Calculated properties

Within r²SCAN-L, Au$_2$Y$_2$Te [#38] is found to have a volume of 26.8 A^3/atom.
hexagonal FeInO$_3$ (at 3 GPa) was studied in r²SCAN (remark: not the ground state), where its maximum spin magnetic moment on a single atom equals 3.992 μ_B.
Within BLYP, K2AgRhF6 [Fm-3m] is found to have a volume of 17.2 A^3/atom.
Within HISS+SOC, InCuNiHf [#216] is found to have a lowest Γ-point phonon frequency excluding acoustic modes (imaginary reported as negative) of 133.7 cm^-1.
Within PBEsol, niobium nitride [#160] is found to have a volume of 10.6 A^3/atom. As measured, NbN (Fm-3m) has a volume of 10.52 Å³/atom (diffraction).
Within SevenNet-l3i5 (machine-learned potential), Ca2VO4 [I4/mmm] (remark: without LO-TO splitting) is found to have a maximum zone-center phonon frequency (no LO-TO splitting) of 598 cm^-1.
Within HSE06, Pd$_2$TiHf$_3$ [#99] is found to have a calculated band gap E$_g$ of 0.00 eV.
Within r²SCAN, Lu$_2$AsBi [#166] (-1.2% equibiaxial strain in (0001)) is found to have a volume of 25.7 A^3/atom.
Within r²SCAN, AlGaCo$_2$ [#123] is found to have a Debye temperature from elastic constants of 547.9 K.
Ga$_2$InPdLa [#119] was studied in PBEsol, where its volume equals 20.4 A^3/atom.
Within PBEsol, SnNi$_4$La [#65] is found to have a mean density of states in a window of roughly ±0.2 eV centred on E$_F$ of 0.753 states/eV per atom, a Voigt–Reuss–Hill shear modulus of 55.81 GPa, a Young's modulus E in the Hill approximation of 147.5 GPa, a polycrystalline Poisson's ratio ν (Hill average) of 0.322, an aggregate compressional wave velocity V$_P$ of 4.915 km s⁻¹ and a transverse sound velocity v$_t$ of the polycrystalline aggregate of 2.520 km s⁻¹.
HfTeH2 [R-3m] was studied in r²SCAN+D3(BJ), where its formation energy from the elements equals -0.63 eV/atom.